Calculated properties

Task: estimate the r2SCAN+D3(BJ)-ATM result for Ta2S5 in C2/c.
Answer: computed Eg 0.6 eV

Task: estimate the LDA result for the lithium aluminum telluride LiAlTe2 in I4/mcm, #140.
Answer: computed Eg 1.0 eV

Q: What does HSE06 give for SrAgCuSi2 in F222?
A: The computed Eg is 0.0 eV.

Q: What does LDA give for Cd2LaZn3 intermetallic in P6/mmm, #191?
A: The computed Eg is 0.0 eV.

Q: What does HSE03 give for the scandium carbide ScC2 in P6/mmm, #191 (on the lattice of ScB2)?
A: The computed Eg is 0.0 eV.

Q: What does r2SCAN give for the rhodium aluminum silicide Rh2AlSi2 in P-3m1, #164 (on the lattice of Ni2AlSi2)?
A: The computed Eg is 0.0 eV.

Q: What does HSE06+D3(BJ) give for 2H-WS2 in P63/mmc (+2% biaxial strain in the (0001) plane, other dimensions held)?
A: The computed Eg is 1.2 eV.
Measurements on unstrained WS2 (P63/mmc) find a band gap of 1.49 eV (scanning tunnelling spectroscopy).

Q: What does B3PW91 give for Pb1 S1 Se1 Sn1 in R3m, #160 (-3% biaxial strain in the (0001) plane, other dimensions held)?
A: The computed Eg is 0.2 eV.

Task: estimate the HSE06 result for the aluminum antimonide AlSb in P4_2/mnm, #136 (on the lattice of GaSb).
Answer: computed Eg 1.3 eV
Experimentally, unstrained AlSb (F-43m) has a band gap of 1.58 eV (indirect).

Task: estimate the HSE06 result for WPt2Al intermetallic in P4/mmm, #123.
Answer: computed Eg 0.0 eV

Q: What does HSE06 give for Cu2 Ge1 Hg1 S1 Se1 Te2 in Cm, #8 (+1.2% uniaxial strain along [001]) (remark: doubtful)?
A: The computed Eg is 0.5 eV.

Task: estimate the HSE06 result for the thorium osmium hydride ThOsH6 in R-3m, #166 (+1% biaxial strain in the (10-10) plane).
Answer: computed Eg 3.2 eV